DFT results

Crystal  Space group  Case  Functional  Mean atomic volume [Å³ per atom]  measured
NaPd2H2  P6/mmm  -  DFT (r2SCAN)  12.6  -
K7Ni2Cl4F7  I4/mmm  -  DFT (r2SCAN)  20.2  -
Mn5Ni6P6  I4/mmm  -  r2SCAN+rVV10  12.3  -
AgMnF4  P-1  -  DFT (PBE)  15.7  -
Ca3Er4Rh2Po2  Imm2  -  DFT (r2SCAN)  28.3  -
Ni2Te  R-3m  -  DFT (LDA)  16.6  -
NpB6  Pm-3m  -  DFT (PBE)  9.8  -
SrAuSn3  I4mm  -  DFT (r2SCAN)  27.8  -
LiAuSe  Fddd  -  r2SCAN+rVV10  21.0  -
chalcopyrite AgGaSe2  I-42d  -  DFT (r2SCAN)  24.9  volume 24.26 Å³/atom (diffraction)
Y3Ni  Pnma  -  DFT (PBE)  26.4  -
Bi6Cd3Te2Cl8  P-1  no spin  r2SCAN+rVV10  30.0  -
NiCoO2(OH)2  P1  -  r2SCAN+U+rVV10  7.8  -
MnTiI5  Ama2  -  r2SCAN+U  46.1  -
Mn2FeOF5  Cm  -  r2SCAN+rVV10  11.6  -
K2NiBr3Cl  Immm  -  r2SCAN+rVV10  27.8  -
FeB2O3F2  Cm  -  r2SCAN+U  9.9  -
ZrNi4P2  P4_2/mnm  -  r2SCAN+rVV10  11.9  -
NaBa2VO5  I4cm  -  DFT (r2SCAN)  17.3  -
Mg(BF4)(HF2)  Cmme  -  r2SCAN+rVV10  11.8  -
LaB3O6  R3  -  DFT (PBE)  8.9  LaB3O6 (C2/c): volume 10.60 Å³/atom (diffraction)
OsGa2  Fddd  -  DFT (PBE)  14.6  -
LiI  Fm-3m  -  DFT (r2SCAN)  27.3  volume 27.00 Å³/atom (diffraction)
CoReO4  Cmmm  -  r2SCAN+U+rVV10  10.7  -
PaCoGe  F-43m  -  DFT (r2SCAN)  19.0  -
VRuOs  Ama2  -  DFT (r2SCAN)  13.7  -
BePO2F3  I212121  -  DFT (PBE)  17.5  -
Na3NbSe4  I-43m  -  DFT (PBE)  26.5  -
CsTaS3  Cmc2_1  no spin  DFT (r2SCAN)  31.0  -
Cd3AsAt3  Pm  -  r2SCAN+rVV10  38.2  -
ordered Cs0.5Li0.5FeO2  Pma2  -  DFT (r2SCAN)  15.6  -
CaBi2Te4  R-3m  -  rev-vdW-DF2  34.9  -